ordered AlAs0.75Sb0.25 (space group R3m, #160)
functional: DFT (LDA)
hole mass (harmonic mean over directions): 0.258 m_e

Al3CuCo2W2 (space group Pmmm, #47), biaxially strained by +0.75% in the (100) plane
functional: EAM (force field)
remark: doubtful: it relaxed to a cell whose proportions differ from the given one's by over 8%
energy relative to the unstrained cell: 0.487 meV/atom
mean in-plane stress, positive in tension: 0.676 GPa

dicobalt silicide (space group Fm-3m, #225), ferromagnetic
functional: DFT (LDA)
remark: doubtful
density of states within about 0.4 eV of the Fermi level: 1.279 states/eV per atom
spin polarisation near the Fermi level: -22.17 %

ordered InGa0.5Al0.5O3 (space group R3, #146), biaxially strained by -3% in the (0001) plane
functional: SevenNet-0 (machine-learned potential)
energy relative to the unstrained cell: 23.60 meV/atom
mean in-plane stress, positive in tension: -11.66 GPa

nickel oxide, sheet
functional: DFT-PBE
mean distance to the nearest neighbour: 1.916 Å
height between the outermost atoms: 0.000 Å
lattice constant a: 2.710 Å
mean distance from the Ni site to its 4 nearest neighbours: 1.916 Å

titanium disulfide, sheet
functional: DFT-r2SCAN
mean in-plane Young's modulus of the sheet: 84.67 N/m

NiPt (space group P4/mmm), on the lattice of NiFe
functional: revPBE
density of states within about 0.2 eV of the Fermi level: 1.477 states/eV per atom
mean Fermi velocity: 3.632 10⁵ m/s
largest spin moment on one atom: 0.000 μB
lab value: unstrained Ni0.5Pt0.5 (alloy, Fm-3m): ordered moment = 0.28 μB (for Ni, magnetic diffuse neutron scattering)

Mo3Fe5 (space group Im-3m, #229)
functional: EAM (force field)
remark: without LO-TO splitting
highest zone-center phonon frequency: 300 cm⁻¹